First-principles data

Sr2TiCrO6 (P4/mmm); GGA-PBEsol; density of states N(E) averaged over approximately EF ± 0.2 eV: 0.305 states/eV per atom; spin polarization near the Fermi level: 96.14 %
orthorhombic ordered Ta0.25Nb0.75P (Pmm2, no. 25), +2.4% biaxial strain in the (010) plane; PBEsol+SOC (remark: doubtful: the k-mesh, or the interpolation on it, may be too coarse); density of states N(E) averaged over approximately EF ± 0.2 eV: 0.145 states/eV per atom
TaC (F-43m); GGA-PBE; density of states N(E) averaged over approximately EF ± 0.2 eV: 0.348 states/eV per atom; average vF: 7.116 10⁵ m/s; GH: 84.91 GPa; VRH-averaged elastic modulus E: 226.7 GPa; elastic tensor component C11: 331.7 GPa; elastic tensor component C12: 176.8 GPa [expt.: TaC (B1, Fm-3m): shear modulus = 220 GPa (300 K); TaC (Fm-3m): Young's modulus = 550 GPa]
NbWVSi6 (I4mm); GGA-PBE; density of states N(E) averaged over approximately EF ± 0.2 eV: 0.289 states/eV per atom
cubic CoMnTe (F-43m, no. 216); GGA-PBEsol; density of states N(E) averaged over approximately EF ± 0.2 eV: 0.408 states/eV per atom; average vF: 4.710 10⁵ m/s; spin polarization near the Fermi level: 100 %; largest local spin magnetic moment μ_spin: 3.432 μB
L10 GaTi (P4/mmm, no. 123), at 3 GPa; PW91; density of states N(E) averaged over approximately EF ± 0.2 eV: 0.702 states/eV per atom; average vF: 4.234 10⁵ m/s
Ta2Ti2CN (Pm); GGA-PBE; density of states N(E) averaged over approximately EF ± 0.2 eV: 0.502 states/eV per atom
Ge2SbGaTe5 (P3m1); LDA (VWN); density of states N(E) averaged over approximately EF ± 0.2 eV: 0.283 states/eV per atom
NiW (Pmm2); GGA-PBE; density of states N(E) averaged over approximately EF ± 0.2 eV: 0.886 states/eV per atom
hexagonal ReTiS2Te2 (P-6m2, no. 187); PBE+D3(BJ); density of states N(E) averaged over approximately EF ± 0.2 eV: 0.916 states/eV per atom
tetragonal FeAl3Co4 (P4/mmm, no. 123), +2% biaxial strain in the (100) plane; PW91; density of states N(E) averaged over approximately EF ± 0.2 eV: 0.356 states/eV per atom; spin polarization near the Fermi level: 44.94 %; largest local spin magnetic moment μ_spin: 2.825 μB
bcc Ag; GGA-PBEsol; density of states N(E) averaged over approximately EF ± 0.2 eV: 0.291 states/eV per atom; average vF: 13.56 10⁵ m/s
orthorhombic Cu3Pd3Sb2 (Pmm2, no. 25); GGA-PBE; density of states N(E) averaged over approximately EF ± 0.2 eV: 0.384 states/eV per atom
CaCu5-type Co5La; revTPSS; density of states N(E) averaged over approximately EF ± 0.2 eV: 1.573 states/eV per atom; spin polarization near the Fermi level: -81.07 %; largest local spin magnetic moment μ_spin: 1.601 μB [expt.: ordered moment = 1.6 μB (for Co, 293 K, time-of-flight neutron powder diffraction)]
L12 Rh3Nb; DFT-LDA; density of states N(E) averaged over approximately EF ± 0.2 eV: 0.553 states/eV per atom; average vF: 5.377 10⁵ m/s
monoclinic AlZr4SiC2 (Pm, no. 6), at 20 GPa; GGA-PBEsol; density of states N(E) averaged over approximately EF ± 0.2 eV: 0.277 states/eV per atom
Co5Ag2Cu (P3m1); GGA-PBEsol; density of states N(E) averaged over approximately EF ± 0.2 eV: 0.817 states/eV per atom; spin polarization near the Fermi level: -59.17 %; largest local spin magnetic moment μ_spin: 1.678 μB
cubic TiYO3 (Pm-3m, no. 221); GGA-PBE; density of states N(E) averaged over approximately EF ± 0.2 eV: 0.394 states/eV per atom; energy difference ΔE with respect to the R-3c phase: 188.8 meV atom⁻¹
In2PSb (Cm), -1% biaxial strain in the (001) plane; DFT-LDA; density of states N(E) averaged over approximately EF ± 0.2 eV: 0.403 states/eV per atom; elastic strain energy: 1.543 meV atom⁻¹; mean in-plane normal stress in the tension-positive convention: -1.080 GPa
beta-tin Si (I41/amd), +2.4% uniaxial strain along [110], other dimensions held; GFN1-xTB (tight binding); density of states N(E) averaged over approximately EF ± 0.2 eV: 0.537 states/eV per atom; average vF: 8.100 10⁵ m/s; elastic strain energy: 6.824 meV atom⁻¹; σ (uniaxial, tension positive): 5.347 GPa
Pt3PdGe2Si2 (Pm), +1.5% biaxial strain in the (010) plane; r2SCAN meta-GGA; density of states N(E) averaged over approximately EF ± 0.2 eV: 0.258 states/eV per atom; elastic strain energy: 4.955 meV atom⁻¹; mean in-plane normal stress in the tension-positive convention: 3.210 GPa
CsCl-type AgSc; SCAN; density of states N(E) averaged over approximately EF ± 0.2 eV: 0.667 states/eV per atom; average vF: 5.679 10⁵ m/s
orthorhombic ordered Sn0.5Ge0.5 (Pmna, no. 53), +0.5% biaxial strain in the (001) plane; r2SCAN meta-GGA; density of states N(E) averaged over approximately EF ± 0.2 eV: 0.068 states/eV per atom; elastic strain energy: 0.304 meV atom⁻¹; mean in-plane normal stress in the tension-positive convention: 0.448 GPa
CoTiSn (P63/mmc); GGA-PBE; density of states N(E) averaged over approximately EF ± 0.2 eV: 0.880 states/eV per atom
MoPtS4 (P-6m2), on the lattice of MoPtSe4; rVV10; density of states N(E) averaged over approximately EF ± 0.2 eV: 0.493 states/eV per atom
orthorhombic AlTaF5 (Immm, no. 71), +3% biaxial strain in the (001) plane; PBE+D3(BJ); density of states N(E) averaged over approximately EF ± 0.2 eV: 1.054 states/eV per atom; mean in-plane normal stress in the tension-positive convention: 3.595 GPa
tetragonal CuO (P4_2/mmc, no. 131), +1.5% uniaxial strain along [001]; GGA-PBEsol; density of states N(E) averaged over approximately EF ± 0.2 eV: 0.574 states/eV per atom; average vF: 2.881 10⁵ m/s
hcp Re (P6_3/mmc, no. 194), +1% biaxial strain in the (11-20) plane; DFT-LDA; density of states N(E) averaged over approximately EF ± 0.2 eV: 0.817 states/eV per atom
TaNbRu6 (P4/mmm), +1.6% biaxial strain in the (001) plane; LAK; density of states N(E) averaged over approximately EF ± 0.2 eV: 1.044 states/eV per atom
hexagonal MoSb (P-6m2, no. 187); GGA-PBE; density of states N(E) averaged over approximately EF ± 0.2 eV: 0.496 states/eV per atom; average vF: 5.114 10⁵ m/s; GH: 73.43 GPa; VRH-averaged elastic modulus E: 187.7 GPa; elastic tensor component C11: 186.4 GPa; elastic tensor component C12: 84.40 GPa
orthorhombic ordered ZrSi0.5Ge0.5 (Pmn2_1, no. 31), -3% biaxial strain in the (001) plane, other dimensions held; r2SCAN meta-GGA; density of states N(E) averaged over approximately EF ± 0.2 eV: 0.233 states/eV per atom
monoclinic Si2CGe (Cm, no. 8), +1.2% shear strain between [010] and [001]; GGA-PBEsol; density of states N(E) averaged over approximately EF ± 0.2 eV: 0.135 states/eV per atom; elastic strain energy: 0.493 meV atom⁻¹; shear stress component: 0.872 GPa